P63/mmc BN(0001) on I4/mmm Ba2ZrS4(101) / r2SCAN+rVV10 with HSE06 band edges / valence band step from Ba2ZrS4 to BN -1.27 eV / conduction band step from Ba2ZrS4 to BN 2.88 eV
TiO2(100) [P42/mnm]/ZnF2(100) [P42/mnm], coincidence cell 3 / r2SCAN+rVV10 with HSE06 band edges / valence band step from ZnF2 to TiO2 2.34 eV / conduction band step from ZnF2 to TiO2 -0.443 eV
CaHI(001) [P4/nmm] deposited on CaO2(001) [I4/mmm] / r2SCAN+rVV10 / work of separation per unit area 0.252 J/m2 / shortest interfacial contact distance 3.07 Å / interface dipole 0.148 eV
CuCrO2(1-102) [R-3m] deposited on ZrO2(110) [Fm-3m] / r2SCAN+rVV10 / work of separation per unit area 1.34 J/m2 / shortest interfacial contact distance 1.89 Å / interface dipole 1.00 eV
GaLiS2 (space group I-42d, no. 122) / DFT-r2SCAN / mean atomic volume 20.0 A^3/atom; vs experimental value: GaLiS2 (Pna21): volume 20.01 Å³/atom (diffraction)
KLaO2 (space group R-3m, no. 166) / DFT-r2SCAN / magnetic moment per atom 0.00 μB/atom
F-43m CdS(110) on Fm-3m PbS(100), fit 3 / r2SCAN+rVV10 / work of separation per unit area 0.393 J/m2 / shortest interfacial contact distance 2.73 Å / interface dipole 1.24 eV
Fe(110) coating on SnO2-ended cubic perovskite-structured BaSnO3(001) / r2SCAN+rVV10 with HSE06 band edges / φ_Bn -0.496 eV
LiI(100) [Fm-3m]/KNdTe2(10-14) [R-3m] / r2SCAN+rVV10 with HSE06 band edges (remark: 4f levels left out) / valence band step from KNdTe2 to LiI -1.49 eV / conduction band step from KNdTe2 to LiI 1.88 eV
RbErO2(0001) [R-3m] deposited on CaMg2N2(0001) [P-3m1] / r2SCAN+rVV10 / work of separation per unit area 0.163 J/m2 / shortest interfacial contact distance 3.97 Å / interface dipole -0.478 eV
AlBeGaIr5Zn2 (space group P4mm, no. 99) / DFT-r2SCAN / B_0 246 GPa
PSc3 (space group Cmcm, no. 63) / DFT-PBEsol / magnetic moment per atom 0.00 μB/atom
ZnF2(110) [P42/mnm] deposited on SrMg2As2(0001) [P-3m1] / r2SCAN+rVV10 / work of separation per unit area 0.934 J/m2 / shortest interfacial contact distance 1.94 Å / interface dipole 1.02 eV
RbF(100) [Fm-3m] deposited on PdP2O6(210) [Pmna] / r2SCAN+rVV10 / work of separation per unit area 1.03 J/m2 / shortest interfacial contact distance 1.98 Å / interface dipole -3.36 eV
amorphous HfO2 covered by AlPt / DFT-r2SCAN (remark: a learned potential made the glass) / electrode work function (WF) after interface cleavage 4.38 eV / W_sep (unrelaxed) 2.06 J/m2
CaO2(001) [I4/mmm] with a TaN(100) [Fm-3m] overlayer / r2SCAN+rVV10 with HSE06 band edges (remark: this method failed a lab check: a barrier's change between two metals on one substrate) / φ_Bn 3.82 eV / φ_Bp 1.29 eV
ordered HgIn0.25Ga1.75O4 (space group R-3m, no. 166), carriers: electrons / DFT-HSE06 / HSE06 electron effective mass along the lightest direction 0.20 m_0 / HSE06 electron effective mass along the heaviest direction 0.22 m_0 / assured electron DOS mass m_de calculated with the HSE06 hybrid functional 0.21 m_0 / HSE06 Fermi surface complexity factor for electrons 1 / assured HSE06 conduction-band complexity factor 1 / minimum vertical separation between the two lowest conduction bands near the CBM (HSE06) 2.46 eV
Fm-3m KCl(100) on F-43m CdSe(100) / r2SCAN+rVV10 with HSE06 band edges / valence band step from CdSe to KCl -2.49 eV / conduction band step from CdSe to KCl 2.71 eV
NiWO4(010) [P2/c]/SiO2(101) [I-42d] / r2SCAN+rVV10 with HSE06 band edges / valence band step from SiO2 to NiWO4 1.21 eV / conduction band step from SiO2 to NiWO4 -2.73 eV
MgSe/AlAs on a (110) In0.3125Ga0.6875As substrate / HSE06+SOC (remark: this method failed a lab check: barrier for electrons) / conduction band step from MgSe to AlAs -0.0560 eV
GaAs0.25Sb0.75/In0.0625Al0.9375As on In0.297Ga0.703As(110) / HSE06+SOC / conduction band step from GaAs0.25Sb0.75 to In0.0625Al0.9375As 0.126 eV / valence band step from In0.0625Al0.9375As to GaAs0.25Sb0.75 1.33 eV / computed band gap E_g of GaAs0.25Sb0.75 0.465 eV / computed band gap E_g of In0.0625Al0.9375As 1.92 eV
I4/mmm In(101) on Pnma CsPbBr3(010) / r2SCAN+rVV10 (remark: this method failed a lab check: work of separation) / work of separation per unit area 0.397 J/m2
Ir(111) [Fm-3m] deposited on ZrC(100) [Fm-3m], coincidence cell 2 / r2SCAN+rVV10 / work of separation per unit area 3.53 J/m2 / shortest interfacial contact distance 2.06 Å / work function difference (Ir minus ZrC) 1.48 eV
Al2O3(0001) [R-3c] with a Pd(111) [Fm-3m] overlayer / r2SCAN+rVV10 with HSE06 band edges (remark: this method failed a lab check: a barrier's change between two metals on one substrate) / φ_Bn 5.30 eV / φ_Bp 2.89 eV